When copper metasilicate (Pmn2₁) is calculated with GGA-PBE, the calculated band gap is 0.0 eV. As measured, CuSiO3 (dehydrated dioptase, R-3) has a band gap of 3.52 eV (powder, 300 K, UV-VIS reflectance).